First-principles data

Q: What does rev-vdW-DF2 give for Pb₂RbBr₅ (I4/mcm)?
A: The volume per atom is 32 Å^3/atom.
As measured, Pb2RbBr5 (I4/mcm) has a volume of 32.05 Å³/atom (diffraction).

Q: What does GGA-PBE give for NiMn (P4/mmm)?
A: The volume per atom is 12 Å^3/atom.
Measurements on NiMn (P4/mmm) find a volume of 11.89 Å³/atom (diffraction).

Q: What does r²SCAN0 give for otavite (CdCO₃)?
A: The volume per atom is 11 Å^3/atom.
In experiments on it, the volume is 11.39 Å³/atom (diffraction).

Q: What does r²SCAN give for spinel Cr₂MgO₄?
A: The volume per atom is 10 Å^3/atom.
In experiments on Cr2MgO4 (Fd-3m), the volume is 10.32 Å³/atom (293 K, diffraction).

Q: What does PBE+D3 give for LuN (Fm3̄m)?
A: The volume per atom is 13 Å^3/atom.
As measured, it has a volume of 13.53 Å³/atom (diffraction).

Q: What does vdW-DF3-opt2 give for Pr₂Te₄O₁₁ (C2/c)?
A: The volume per atom is 15 Å^3/atom.
Experiment gives it a volume of 15.30 Å³/atom (diffraction).

Q: What does r²SCAN+D3 give for cryolite (AlNa₃F₆)?
A: The volume per atom is 11 Å^3/atom.
Experimentally, it has a volume of 11.75 Å³/atom (diffraction).

Q: What does PBE+D3 give for Ba₄B₁₁O₂₀F (Cmc2₁)?
A: The volume per atom is 12 Å^3/atom.
As measured, Ba4B11O20F (Cmc21) has a volume of 12.04 Å³/atom (296 K, diffraction).

Q: What does SCAN give for Pt₃Tm (Pm3̄m)?
A: The volume per atom is 16 Å^3/atom.
In experiments on it, the volume is 16.48 Å³/atom (diffraction).

Task: estimate the r²SCAN result for K₃B₆O₁₀Cl (R3m).
Answer: volume per atom 13 Å^3/atom
In the lab, it shows a volume of 12.91 Å³/atom (293 K, diffraction).

Task: estimate the PBE0 result for RuIn3 (P42/mnm).
Answer: volume per atom 22 Å^3/atom

Q: What does OFR2 give for antifluorite Be₂C?
A: The volume per atom is 7 Å^3/atom.
Experimentally, it has a volume of 6.77 Å³/atom (diffraction).

Q: What does rev-vdW-DF2 give for claudetite (As₂O₃)?
A: The volume per atom is 16 Å^3/atom.
In the lab, it shows a volume of 15.41 Å³/atom (diffraction).

Q: What does SCAN give for CaIrO3 (Cmcm)?
A: The volume per atom is 11 Å^3/atom.
As measured, it has a volume of 11.31 Å³/atom (293 K, diffraction).

Q: What does r²SCANh give for Mg₃B₂O₆ (Pnnm)?
A: The volume per atom is 9 Å^3/atom.
Experiment gives it a volume of 9.29 Å³/atom (diffraction).

Q: What does vdW-DF-cx give for distorted-rutile NbO₂ (I4₁/a)?
A: The volume per atom is 12 Å^3/atom.
Measurements on NbO2 (I41/a) find a volume of 11.71 Å³/atom (diffraction).